Calculated properties

* HfTaSe2Te2 [Pm], sheet, 2 layers: rev-vdW-DF2 (remark: doubtful) work function 4.59 eV
* B2 AlPt [Pm$\bar{3}$m], (110) surface, film 8.7 angstroms in thickness: DFT (PBEsol) theoretical band gap 0.00 eV [measured: bulk AlPt (cubic chiral B20 (FeSi type), P213): band gap 0 eV (metallic, no gap)]
* K2Sb2ZrS6 [P-3]: HSE06@PBE theoretical widest gap near the Fermi level 2.606 eV, theoretical gap between filled and empty levels 2.606 eV
* RhRu [P4/mmm]: DFT (PBE) elastic Debye temperature 529.3 K